trititanium pentoxide in Cmcm, (001) facet, 4.9 Å slab by DFT-r2SCAN → E_vac − E_VBM 4.82 eV
3R-tungsten disulphide, 2D form, 1 monolayer by DFT (LDA) → E_vac − E_VBM 5.93 eV; vs expt.: WS2 (R3m): ionisation energy 5.74 eV (film, 1 layer)
2H-SiC in P63mc, (10-10) surface, 13.4 Å film, hydrogen-capped by DFT-PBEsol → E_vac − E_VBM 4.90 eV
3R-MoSSe in R3m, 2D form, 2-layer stack by TPSS (remark: doubtful) → E_vac − E_VBM 4.50 eV
germanium(IV) sulfide in P4_2/nmc, 2D form, 4-layer stack by PBE+D3(BJ) → E_vac − E_VBM 5.63 eV
1T-hafnium disulphide in P-3m1, 2D form, 2-layer stack by rev-vdW-DF2 → E_vac − E_VBM 6.56 eV
Li2PdO2 in Immm, (010) facet, 3.8 Å slab by DFT-PBEsol → E_vac − E_VBM 3.88 eV
copper tungsten sulfide, As atom occupying a S lattice site (As_S) in a sheet, 12.5% As substitution by DFT-r2SCAN (remark: doubtful) → E_vac − E_VBM 5.64 eV
In2SbBi in R3m, (11-20) surface, 9.5 Å film by PW91 → E_vac − E_VBM 4.23 eV
alpha-germanium monoselenide, 2D form, 2-layer stack by DFT-HSE06 → E_vac − E_VBM 4.82 eV; vs expt.: GeSe (orthorhombic layered, Pnma): ionisation energy 5.48 eV (XPS)
ZrGeO4 in I41/a, (001) surface, 5.3 Å film by HSE06@PBE → E_vac − E_VBM 8.72 eV
GeSb2Te4, sheet by WC (remark: doubtful) → E_vac − E_VBM 4.58 eV
KInS2 in I-42d, (110) surface, 7.6 Å film by DFT-PBEsol → E_vac − E_VBM 5.04 eV
argutite (germania), (100) facet, 11.2 Å slab by DFT (LDA) → E_vac − E_VBM 8.57 eV
α-SnS in Pnma, (010) surface, 4.0 Å film by DFT (LDA) → E_vac − E_VBM 5.20 eV; vs expt.: SnS (Pnma): ionisation energy 4.71 eV (single crystal, 300 K, XPS)
potassium yttrium tetrafluoride in R-3m, (11-20) facet, 10.1 Å slab by DFT-PBEsol → E_vac − E_VBM 7.65 eV